DFT results

r2SCAN gives CsSrH2F [P4/mmm] (at 1 GPa) a length of lattice vector a of 4.772 angstrom, a c-axis length of 4.739 angstrom, a ρ of 3.717 g/cm^3, an average distance from each atom to its closest neighbor of 2.575 angstrom, a shortest H nearest-neighbour distance of 2.386 angstrom and a longest center-to-vertex distance in the H coordination polyhedron of 2.386 angstrom. r2SCAN gives Ca3Mg3Zn2 [P-62m, No. 189] a length of lattice vector a of 7.734 angstrom, a c-axis length of 4.163 angstrom, a ρ of 2.494 g/cm^3 and an average distance from each atom to its closest neighbor of 3.056 angstrom. HSE06 gives Cd2Zn3S2Te3 [R3m] (+1.6% biaxial strain in the (0001) plane) a length of lattice vector a of 4.333 angstrom, a c-axis length of 51.96 angstrom, a ρ of 5.118 g/cm^3, an average distance from each atom to its closest neighbor of 2.572 angstrom, a shortest Zn nearest-neighbour distance of 2.341 angstrom and a longest center-to-vertex distance in the Zn coordination polyhedron of 2.662 angstrom. r2SCAN gives PdNi2Al [P4/mmm, No. 123] a length of lattice vector a of 3.622 angstrom, a c-axis length of 3.722 angstrom, a ρ of 8.530 g/cm^3, an average distance from each atom to its closest neighbor of 2.561 angstrom, a shortest Pd nearest-neighbour distance of 2.561 angstrom and a longest center-to-vertex distance in the Pd coordination polyhedron of 2.597 angstrom. r2SCAN gives CrB-type ScSi [Cmcm, No. 63] a length of lattice vector a of 3.994 angstrom, a b of 9.894 angstrom, a c-axis length of 3.660 angstrom, a ρ of 3.354 g/cm^3, an average distance from each atom to its closest neighbor of 2.599 angstrom and a shortest Sc nearest-neighbour distance of 2.770 angstrom. In experiments on it, a = 3.988, b = 9.882, c = 3.659 Å (powder, experimental cell quoted from ICSD 42946, on the paper's own axes) and the density is 3.36 g/cm³ (CrB type). r2SCAN predicts that Fe3Pb [P63/mmc, No. 194] has a length of lattice vector a of 5.707 angstrom, a c-axis length of 4.348 angstrom, a ρ of 10.15 g/cm^3 and an average distance from each atom to its closest neighbor of 2.555 angstrom. r2SCAN+D3(BJ) predicts that ZrSn2S2Se4 [C2/m, No. 12] has a length of lattice vector a of 14.14 angstrom, a b of 3.756 angstrom, a c-axis length of 8.840 angstrom, a ρ of 5.185 g/cm^3, an average distance from each atom to its closest neighbor of 2.639 angstrom and a ∠(a, c) of the conventional cell of 104.8 deg. r2SCAN+rVV10 gives CoNiTe4 [P2/m] a length of lattice vector a of 5.417 angstrom, a b of 3.809 angstrom, a c-axis length of 6.609 angstrom, a ρ of 7.648 g/cm^3, an average distance from each atom to its closest neighbor of 2.535 angstrom and an avg. distance from Co to its 6 NNs of 2.538 angstrom. PBEsol predicts that TiSiO4 [I-4, No. 82] (biaxial ε_∥ = +1.5%, (001) plane) has a length of lattice vector a of 5.662 angstrom, a c-axis length of 7.710 angstrom, a ρ of 1.881 g/cm^3, an average distance from each atom to its closest neighbor of 1.655 angstrom, a longest center-to-vertex distance in the O coordination polyhedron of 1.799 angstrom and a strain perpendicular to the (001) plane of -2.272 %. r2SCAN gives InAl2NAs2 [Cm, No. 8] (pressure: 12 GPa) a length of lattice vector a of 12.31 angstrom, a b of 3.610 angstrom, a c-axis length of 5.088 angstrom, a ρ of 5.298 g/cm^3, an average distance from each atom to its closest neighbor of 2.087 angstrom and a shortest N nearest-neighbour distance of 1.846 angstrom. r2SCAN gives B1 GaN a length of lattice vector a of 4.217 angstrom, a ρ of 7.416 g/cm^3 and an average distance from each atom to its closest neighbor of 2.108 angstrom. In the lab, GaN (zincblende, wurtzite) shows a density of 6.1 g/cm³ (300 K). r2SCAN gives Sn3Ge8Pb [P3m1] a length of lattice vector a of 4.238 angstrom, a c-axis length of 21.04 angstrom, a ρ of 5.808 g/cm^3, an average distance from each atom to its closest neighbor of 2.569 angstrom, a shortest Sn nearest-neighbour distance of 2.618 angstrom and a longest center-to-vertex distance in the Sn coordination polyhedron of 2.675 angstrom. r2SCAN gives inverse perovskite Ca3SnO a length of lattice vector a of 4.817 angstrom, a ρ of 3.788 g/cm^3, an average distance from each atom to its closest neighbor of 2.608 angstrom and an avg. distance from Ca to its 2 NNs of 2.408 angstrom. As measured, Ca3SnO (Pm-3m) has a = 4.83 Å (cubic antiperovskite). r2SCAN+D3(BJ) predicts that InGaSe2Te [Cm, No. 8] (biaxial ε_∥ = -2.25%, (001) plane) has a length of lattice vector a of 6.817 angstrom, a b of 3.939 angstrom, a c-axis length of 20.23 angstrom, a ρ of 5.784 g/cm^3, an average distance from each atom to its closest neighbor of 2.539 angstrom and a shortest Ga nearest-neighbour distance of 2.325 angstrom. r2SCAN gives NbCo2Zn [Fm-3m] a length of lattice vector a of 5.885 angstrom, a ρ of 8.999 g/cm^3, an average distance from each atom to its closest neighbor of 2.548 angstrom, a shortest Zn nearest-neighbour distance of 2.548 angstrom and a longest center-to-vertex distance in the Zn coordination polyhedron of 2.548 angstrom. PBEsol gives SnSi2Ge3 [P3m1, No. 156] (biaxial ε_∥ = -1%, (0001) plane) a length of lattice vector a of 4.008 angstrom, a c-axis length of 10.02 angstrom, a ρ of 4.678 g/cm^3, an average distance from each atom to its closest neighbor of 2.441 angstrom, a shortest Si nearest-neighbour distance of 2.406 angstrom and a longest center-to-vertex distance in the Si coordination polyhedron of 2.593 angstrom.